Within r2SCAN, MoRh8 in I4/mmm is found to have a volume of 13.9 Å³/atom.
Within PBEsol, a Br_Te center (next to 2 Cu and 2 Zr) in Cu2ZrTe3 in C2/m (1/12 substitution) (remark: doubtful: it relaxed to a cell whose proportions differ from the given one's by over 8%) is found to have a density of states within about 0.4 eV of the Fermi level of 0.261 states/eV per atom.
A Ti_V center in VO2(R) (1/8 substitution) was studied in r2SCAN, where its density of states within about 0.4 eV of the Fermi level equals 0.393 states/eV per atom, its spin polarisation near the Fermi level equals 99.55 %, its net spin moment of the cell equals 7 μB and its largest spin moment on one atom equals 1.149 μB.
Bi substituting for Te (site 3 of 7) in Cd2Hg3Zn2Te7 in Cm (1 in 21) was studied in HSE06 (remark: doubtful: it includes the strain energy of another functional's geometry), where its substitution energy equals 2.00 eV.
Y6PdBi2 in P-62m was studied in r2SCAN+D3(BJ)-ATM, where its formation energy equals -0.73 eV/atom.
Within PBEsol, a Ti2NbMo3(010) slab in Amm2 (6.5 Å thick film) is found to have a work function of 4.54 eV.
Within r2SCAN+SOC, a Nb_Zr center (site 1 of 3) in Zr5TiN6 in C2/m (1/15 substitution) (remark: doubtful: it includes the strain energy of another functional's geometry) is found to have a substitution energy of 1.48 eV.
Within HSE12, a 2D sheet of Mo2SeTe3 in C2/m (N = 2 layers) is found to have an ionization energy of 5.54 eV.
Within r2SCAN, Au substituting for Pd in MgSc4PdCu2 in R-3m (1 in 4) is found to have a substitution energy of 0.04 eV.
Within PBEsol, a neutral Zn vacancy in HfZrZn4 in F-43m (24-atom cell, from the pure elements) is found to have a formation energy of 1.87 eV.
Within HSE12s, a Sc_Ta center in TaNbMo2C2 in P3m1 (1/4 substitution) is found to have a density of states within about 0.4 eV of the Fermi level of 0.297 states/eV per atom.
In experiments on bulk Si (phase not stated), the smallest direct gap is 3.4 eV (4.2 K, at the Γ point). Within HSE06, a Si(010) slab in P21/m (7.7 Å film with H-terminated surfaces) is found to have a calculated smallest direct gap of 2.782 eV and a surface energy relative to the bulk and H2 molecules of 0.064 J/m².
Ca5Se4Te in I4/m was studied in PET-MAD-S 1.6 (machine-learned potential), where its lowest optical phonon at the zone centre (negative if imaginary) equals 78.98 cm⁻¹.
In the lab, CeSi2 (I41/amd) shows a band gap of 0 eV (a metal, no gap). CeSi2 in I41/amd was studied in r2SCAN+SOC, where its calculated band gap equals 0.00 eV.
Within r2SCAN, a neutral V_Au center (next to 10 Au and 2 Cu) in Au5Cu in P-62m (36 atoms per supercell) is found to have a mean outward shift of the defect site's first shell of neighbours of -0.059 Å and a largest shift of a host atom of 0.158 Å.
a SrCuGa2Al(100) slab in I-4m2 (6.3 Å thick film) was studied in HSE06 (remark: doubtful: it includes the strain energy of another functional's geometry), where its surface energy equals 1.00 J/m2.
Within HISS, ZrTiB in Cm is found to have a density of states within about 0.4 eV of the Fermi level of 0.465 states/eV per atom and an energy of mixing from Zr2B and Ti2B in the C2/m structure of 69.50 meV/atom.
Within r2SCAN, LiSr2CuO4 in P4/mmm is found to have a lattice constant a of 5.532 Å and a lattice constant c of 3.424 Å.
A (100) film of CaPdAuGa2 (about 8 Å thick (on the ordered crystal's own axes), with Cu for the outermost Au) was studied in HSE06, where its calculated band gap equals 0.00 eV.
ZrNb2MoN4 in P3m1 was studied in r2SCAN, where its formation energy equals -1.15 eV/atom.
Within PBEsol, a Ni_Co center in MnCo2Ge in Fm-3m (1/16 substitution) (remark: doubtful: the smearing may have much effect on the result) is found to have a net spin moment of the cell of 40.82 μB.
Within r2SCAN, the (100) surface of Mg2V3O8 in C2/m (9.8 Å film) is found to have a mean distance to the nearest neighbour of 1.875 Å, a distance between the film's outermost nuclei of 8.215 Å and a shortest distance between two atoms of 1.832 Å.
Within r2SCAN+SOC, AuAlS2 in P42/m (remark: doubtful: it includes the strain energy of another functional's geometry) is found to have a formation energy of -0.79 eV/atom.
Within PBEsol, a Pb_Ga center in MgLaPd2Ga in I-4m2 (1/5 substitution) is found to have a density of states within about 0.4 eV of the Fermi level of 0.597 states/eV per atom.